Computed values

When CaPdTe [P-6m2] is calculated with DFT (PBEsol), the lowest optical phonon at the zone centre (negative if imaginary) is 43.70 cm⁻¹, the resistivity from phonons at 300 K (in the basal plane) is 78.28 μΩ cm, the resistivity from phonons at 300 K (along c) is 69.15 μΩ cm, the electron-phonon coupling constant λ is 0.309 and the electrons' mean free path at 300 K is 6.846 nm.
We ran HSE06 hybrid DFT on trigonal Ti4In2CO [P-3m1] and found that its volume is 14.5 Å³/atom.
When hexagonal RbScTe2 [P6_3/mmc] is calculated with PET-OMAD-S (machine-learned potential), the shear modulus (Hill average) is 18.45 GPa, the Young's modulus (Hill average) is 46.32 GPa, the elastic constant C11 is 53.15 GPa, the elastic constant C12 is 19.50 GPa, the elastic constant C13 is 20.40 GPa and the elastic constant C33 is 57.64 GPa.
We ran N12 on Be4Se3O [P-43m] (-2% uniaxial strain along [110]) and found that its energy relative to the unstrained cell is 3.434 meV/atom and its uniaxial stress, positive in tension is -3.960 GPa.
When tetragonal BaIr2As2 [I4/mmm] is calculated with HSE06 hybrid DFT, the volume is 21.2 Å³/atom.
When tetragonal RhPdZnAl [P4mm] is calculated with rVV10, the density of states within about 0.2 eV of the Fermi level is 0.352 states/eV per atom and the mean Fermi velocity is 5.453 10⁵ m/s.
We ran HSE06 hybrid DFT on TeSe3O [P1] (+1% biaxial strain in the (010) plane) and found that its lattice constant a is 4.545 Å, its lattice constant b is 6.428 Å, its lattice constant c is 10.55 Å, its density is 4.262 g/cm³ and its mean distance to the nearest neighbour is 2.161 Å.
We ran M11 on rhombohedral Pb3SiO6 [R-3] and found that its computed band gap is 6.03 eV.
We ran r2SCAN meta-GGA on monoclinic Mg3Nb2O8 [C2/m] and found that its lowest optical phonon at the zone centre (negative if imaginary) is 124.6 cm⁻¹, its mean electronic relative permittivity is 3.457 and its long-wavelength refractive index (mean over directions) is 1.859.
When Pb2SeS [C2/m] is calculated with PET-OMat-S (machine-learned potential), the lowest optical phonon at the zone centre (negative if imaginary) is 19.53 cm⁻¹.
When orthorhombic Al3BP3Sb [Amm2] is calculated with PET-OMat-S (machine-learned potential), the elastic Debye temperature is 477.5 K.
When CuPS4 [P-1] is calculated with r2SCAN+D3(BJ) (remark: doubtful), the mean electron effective mass is 1.48 m_e.
When Zn8SeTe7 [P-4m2] is calculated with PET-OMat-S (machine-learned potential), the shear modulus (Hill average) is 20.55 GPa, the Young's modulus (Hill average) is 53.34 GPa, the elastic constant C11 is 77.06 GPa, the elastic constant C12 is 19.59 GPa, the elastic constant C13 is 35.48 GPa and the elastic constant C33 is 60.39 GPa.
We ran DFT (PBEsol) on orthorhombic B4P2AsSb [Pmm2] (at 5 gigapascals) (remark: without LO-TO splitting) and found that its highest zone-center phonon frequency is 763 cm-1.
When S (Fddd) is measured, the volume is 25.76 Å³/atom (298 K, diffraction). We ran vdW-DF on S [Cmcm] and found that its volume is 27.2 Å³/atom.
We ran DFT (PBEsol) on hexagonal Zr2PtPdAl2 [P-6m2] and found that its bulk modulus is 148 GPa.
When monoclinic InSeF [C2/m] is calculated with r2SCAN+D3(BJ), the lattice constant a is 12.17 Å, the lattice constant b is 3.853 Å, the lattice constant c is 5.942 Å, the density is 5.526 g/cm³, the mean distance to the nearest neighbour is 2.289 Å and the β of the conventional cell is 113.4 °.
We ran DFT-LDA on MoFe2ScN [P4/mmm] (remark: not the ground state) and found that its density of states within about 0.2 eV of the Fermi level is 0.958 states/eV per atom, its spin polarisation near the Fermi level is -60.88 % and its largest spin moment on one atom is 1.821 μB.
When InAl4P3N2 [R3m] is calculated with DFT (PBEsol), the elastic Debye temperature is 463.9 K.
We ran OFR2 on monoclinic Sr2Zn2In2CdGa3 [C2] and found that its volume is 22.4 Å³/atom.
When tetragonal Cu2ZnGeTe4 [I-42m] is calculated with LMBJ (remark: doubtful: the gap is so narrow that the bands may be crossed or inverted), the computed smallest direct gap is 0.197 eV.
We ran DFT (PBEsol) on tetragonal LuZnGa2 [P4/mmm] and found that its bulk modulus is 85 GPa.
When hexagonal Ca3As2P [P-62m] (uniaxial strain ε = -1.5% along [0001]) is calculated with HSE06 hybrid DFT, the volume is 25.4 Å³/atom.
We ran HSE12 on Sc2TiO5 [Cmc21] and found that its computed smallest direct gap is 5.531 eV.